First-principles data

formula  symmetry  case  method  result  expt.
O'3-NaNiO2  C2/m  -  r²SCAN+U  largest atomic moment 0.99 μB; magnetisation 0.00 T; lead of parallel spins over the best other order -4 meV per magnetic atom  ordered moment 1 μB (monoclinic Jahn-Teller distorted layered structure, powder, for Ni, neutron diffraction)
Hf₃B₂O  P3m1  -  DFT-r2SCAN  density 12.57 g/cm³; energy above competing phases 107 meV/atom; cohesive energy 7.11 eV/atom; states at Fermi level 0.39 per eV per atom  -
AlIn₄Cd₃  I4/mmm  (100) facet  r²SCAN+rVV10  surface energy 0.6 J/m²  -
Sc₂Te₃  C2/m  -  optB86b-vdW  density 5.39 g/cm³; energy above competing phases 129 meV/atom; states at Fermi level 0.26 per eV per atom  Sc2Te3 (phase not stated): density 5.29 g/cm³
Bi₃InPt₄  P6̄m2  -  DFT-r2SCAN  density 14.19 g/cm³; energy above competing phases 12 meV/atom; cohesive energy 4.36 eV/atom; states at Fermi level 0.40 per eV per atom  -
LaYB₆F₂₄  R3̄  temperature: 300  Boltzmann equation in r²SCAN  mean width of the phonons, as a share of their frequency, at 300 K by the Boltzmann equation in r2SCAN 33.26 %  -
Bi₂La₅O₁₂  C2/m  -  DFT-r2SCAN  width of the clear window above the lowest plasmon 1.76 eV; width of the hyperbolic range of photon energy 0.62 eV; chroma C* 3; lightness L* 46; redness a* -2; yellowness b* -3  -
NaBrO₃  P2₁3  -  r²SCAN+rVV10  volume 14 Å³ per atom  volume 15.09 Å³/atom (diffraction)
AuGeP  R3m  -  DFT-r2SCAN  computed least direct gap 1.50 eV  -
LiNaB₂C₂  P3̄m1  -  DFT-r2SCAN  density 2.46 g/cm³; energy above competing phases 16 meV/atom; cohesive energy 5.32 eV/atom  -
Ba3Sn2O5S2  I4/mmm  -  r²SCAN+rVV10  formation energy -2.4 eV per atom  -
NaSc2S3  P-3m1  (01-11) surface  r²SCAN+rVV10  work function 3.0 eV  -
ordered Hf₀.₅Zr₀.₅O₂  P4̄m2  -  DFT-HSE06  formation energy -3.6 eV per atom  -
Zn₃Mg₂O₈H₈Br₄Cl₂  P1̄  -  r²SCAN+rVV10  shear modulus 12 GPa; Young's modulus 32 GPa  -
MnNi4Al2Si  R-3m  -  DFT-r2SCAN  shear modulus 69 GPa; Young's modulus 184 GPa  -
In₃Li₂Ge₃  P6̄m2  -  DFT-r2SCAN  density 5.19 g/cm³; cohesive energy 2.96 eV/atom; states at Fermi level 0.24 per eV per atom  -